According to r2SCAN, YLuO3 (space group Pnma) (-1.5% biaxial strain in the (100) plane) has an a of 5.926 Å, a lattice constant b of 8.142 Å, a c-axis length of 5.501 Å, a theoretical density of 7.804 g/cm3, an average nearest-neighbour interatomic distance of 2.183 Å and a distance from lutetium to the closest atom in its first coordination shell of 2.168 Å.
According to PBEsol, MnAgIn2Te4 (space group I-42m) (-1.5% biaxial strain in the (001) plane) has an a of 6.389 Å, a c-axis length of 12.81 Å, a theoretical density of 5.734 g/cm3, an average nearest-neighbour interatomic distance of 2.698 Å, a distance from indium to the closest atom in its first coordination shell of 2.860 Å and a distance from indium to the furthest atom in its first coordination sphere of 2.860 Å.
At the r2SCAN level, Nb3Al2Mo4 (space group P-3m1) (-4.5% uniaxial strain along [1-100]) shows an a of 4.407 Å, a c-axis length of 8.361 Å, a theoretical density of 8.191 g/cm3, an average nearest-neighbour interatomic distance of 2.636 Å, a distance from niobium to the closest atom in its first coordination shell of 2.586 Å and a distance from niobium to the furthest atom in its first coordination sphere of 3.259 Å.
According to r2SCAN, tetragonal YScSb (space group #129) has an a of 4.343 Å, a c-axis length of 8.175 Å, a theoretical density of 5.506 g/cm3 and an average nearest-neighbour interatomic distance of 3.094 Å.
At the PBEsol level, MnFe14Si (space group Cmmm) (+0.75% uniaxial strain along [100]) shows an a of 5.602 Å, a lattice constant b of 7.839 Å, a c-axis length of 7.857 Å, a theoretical density of 8.324 g/cm3, an average nearest-neighbour interatomic distance of 2.404 Å and a distance from silicon to the closest atom in its first coordination shell of 2.409 Å.
At the HSE06+D3 level, monoclinic C₇H₅P (space group #7) (uniaxial [010] strain of -0.5%) shows an a of 4.054 Å, a lattice constant b of 5.740 Å, a c-axis length of 13.97 Å, a theoretical density of 1.233 g/cm3, an average nearest-neighbour interatomic distance of 1.163 Å and a distance from phosphorus to the closest atom in its first coordination shell of 1.715 Å.
In experiments on unstrained HfTe2 (P-3m1), a = 3.951, c = 6.658 Å. According to r2SCAN+D3(BJ), 1T-HfTe2 (space group P-3m1) (+0.8% uniaxial strain along [11-20]) has an a of 3.971 Å, a c-axis length of 6.744 Å, a theoretical density of 7.783 g/cm3, an average nearest-neighbour interatomic distance of 2.876 Å, a distance from tellurium to the closest atom in its first coordination shell of 2.876 Å and a distance from tellurium to the furthest atom in its first coordination sphere of 2.882 Å.
As measured, C6H20Cl2N2O10 (C2/c) has a = 16.86, b = 7.266, c = 14.453 Å (single crystal, 150 K, single-crystal X-ray diffraction, on the paper's own axes). According to rVV10, C6H20Cl2N2O10 (space group C2/c) (at 6 GPa) has an a of 16.14 Å, a lattice constant b of 6.891 Å, a c-axis length of 12.63 Å, a theoretical density of 2.042 g/cm3, an average nearest-neighbour interatomic distance of 1.161 Å and a distance from chlorine to the closest atom in its first coordination shell of 1.459 Å.
At the HSE06 level, trigonal ordered Rb₀.₅K₀.₅AgTe (space group #164) shows an a of 4.814 Å, a c-axis length of 10.12 Å, a theoretical density of 4.868 g/cm3 and an average nearest-neighbour interatomic distance of 3.103 Å.
At the PBEsol level, cubic MgZrPdZn (space group #216) shows an a of 6.473 Å, a theoretical density of 7.035 g/cm3 and an average nearest-neighbour interatomic distance of 2.803 Å.
According to HSE06, rhombohedral Pb₃CdS₂Se₂ (space group #160) (-0.75% isotropic strain within the (112̄0) plane) has an a of 4.185 Å, a c-axis length of 40.87 Å, a theoretical density of 7.624 g/cm3, an average nearest-neighbour interatomic distance of 2.905 Å, a distance from lead to the closest atom in its first coordination shell of 2.939 Å and a distance from lead to the furthest atom in its first coordination sphere of 3.052 Å.
Experiment gives Nb3Al (A15, Pm-3n) a = 5.198 Å (filaments in reacted powder-metallurgy wire, probably off-stoichiometric or oxygen-containing, X-ray diffraction). Experiment gives Nb3Al (Pm-3n) at ambient pressure a density of 7.272 g/cm³ (X-ray). According to r2SCAN, A15 Nb3Al (space group Pm-3n) (at 3 GPa) has an a of 5.154 Å, a theoretical density of 7.416 g/cm3, an average nearest-neighbour interatomic distance of 2.653 Å, a distance from niobium to the closest atom in its first coordination shell of 2.577 Å, a distance from niobium to the furthest atom in its first coordination sphere of 3.156 Å and a relative volume variation of -1.746 %.
At the PBEsol level, hexagonal CoNi₅ (space group #189) (-2% isotropic strain within the (0001) plane) shows an a of 4.159 Å, a c-axis length of 4.053 Å, a theoretical density of 9.638 g/cm3, an average nearest-neighbour interatomic distance of 2.399 Å, a distance from nickel to the closest atom in its first coordination shell of 2.396 Å and a distance from nickel to the furthest atom in its first coordination sphere of 2.456 Å.
In the lab, C4N5S3 (P-1) shows a = 4.446, b = 8.407, c = 9.671 Å (single crystal, 293 K, single-crystal X-ray diffraction, on the paper's own axes). At the r2SCAN+D3(BJ) level, triclinic C₄N₅S₃ (space group #2) (uniaxial [010] strain of +2%) shows an a of 4.139 Å, a lattice constant b of 8.577 Å, a c-axis length of 9.919 Å, a theoretical density of 2.167 g/cm3, an average nearest-neighbour interatomic distance of 1.428 Å and a distance from sulfur to the closest atom in its first coordination shell of 1.619 Å.
At the r2SCAN level, Ta4V6GeSi (space group P-3m1) shows an a of 4.946 Å, a c-axis length of 8.368 Å, a theoretical density of 10.58 g/cm3, an average nearest-neighbour interatomic distance of 2.592 Å, a distance from vanadium to the closest atom in its first coordination shell of 2.397 Å and a distance from vanadium to the furthest atom in its first coordination sphere of 2.574 Å.
At the r2SCAN level, rhombohedral ordered Sn₀.₆Si₀.₄ (space group #160) (uniaxial [112̄0] strain of +1.6%) shows an a of 4.330 Å, a c-axis length of 52.89 Å, a theoretical density of 4.731 g/cm3, an average nearest-neighbour interatomic distance of 2.576 Å, a distance from tin to the closest atom in its first coordination shell of 2.592 Å and a distance from tin to the furthest atom in its first coordination sphere of 2.847 Å.
At the HSE06 level, tetragonal Zr₄Pd₄In₂BiSb (space group #82) shows an a of 6.359 Å, a c-axis length of 12.78 Å, a theoretical density of 8.681 g/cm3, an average nearest-neighbour interatomic distance of 2.732 Å, a distance from bismuth to the closest atom in its first coordination shell of 2.777 Å and a distance from bismuth to the furthest atom in its first coordination sphere of 2.777 Å.
Experimentally, GdAgSe2 (tetragonal, AgYbS2 type, I41md) at ambient pressure has a density of 7.03 g/cm³ (X-ray). At the PBEsol level, tetragonal GdAgSe₂ (space group #109) (at a pressure of 1.5 GPa) shows an a of 5.651 Å, a c-axis length of 11.54 Å, a theoretical density of 7.622 g/cm3, an average nearest-neighbour interatomic distance of 2.826 Å, a distance from silver to the closest atom in its first coordination shell of 2.826 Å and a distance from silver to the furthest atom in its first coordination sphere of 2.922 Å.
In experiments on unstrained CuAlTe2 (chalcopyrite, I-42d), a = 5.964 Å and the density is 5.5 g/cm³. According to HSE06, chalcopyrite CuAlTe₂ (uniaxial [001] strain of -1.5%) has an a of 6.106 Å, a c-axis length of 11.83 Å, a theoretical density of 5.208 g/cm3, an average nearest-neighbour interatomic distance of 2.610 Å, a distance from copper to the closest atom in its first coordination shell of 2.604 Å and a distance from copper to the furthest atom in its first coordination sphere of 2.604 Å.
At the r2SCAN+D3(BJ) level, monoclinic PdNb₂S₆ (space group #12) (+1.2% isotropic strain within the (010) plane) shows an a of 11.95 Å, a lattice constant b of 3.267 Å, a c-axis length of 10.06 Å, a theoretical density of 4.545 g/cm3, an average nearest-neighbour interatomic distance of 2.405 Å and a distance from palladium to the closest atom in its first coordination shell of 2.336 Å.
At the r2SCAN level, monoclinic Rb₂Ag₂HfTe₄ (space group #12) shows an a of 16.44 Å, a lattice constant b of 4.367 Å, a c-axis length of 8.601 Å, a theoretical density of 6.170 g/cm3, an average nearest-neighbour interatomic distance of 3.026 Å and a lattice angle β of the conventional cell of 110.3 °.
According to r2SCAN, hexagonal CaAuBi (space group #194) (at a pressure of 4 GPa) has an a of 4.731 Å, a c-axis length of 7.823 Å, a theoretical density of 9.769 g/cm3, an average nearest-neighbour interatomic distance of 2.941 Å, a distance from calcium to the closest atom in its first coordination shell of 3.359 Å and a distance from calcium to the furthest atom in its first coordination sphere of 3.359 Å.
According to rev-vdW-DF2, trigonal HfVSn₂S₈ (space group #156) (+0.5% isotropic strain within the (0001) plane) has an a of 3.597 Å, a c-axis length of 23.02 Å, a theoretical density of 4.658 g/cm3, an average nearest-neighbour interatomic distance of 2.530 Å, a distance from hafnium to the closest atom in its first coordination shell of 2.539 Å and a distance from hafnium to the furthest atom in its first coordination sphere of 2.539 Å.
According to HSE06, ScAgCr2O8 (space group I-4m2) (at 12 GPa) has an a of 6.784 Å, a c-axis length of 5.955 Å, a theoretical density of 4.662 g/cm3, an average nearest-neighbour interatomic distance of 1.713 Å, a distance from chromium to the closest atom in its first coordination shell of 1.622 Å and a distance from chromium to the furthest atom in its first coordination sphere of 1.624 Å.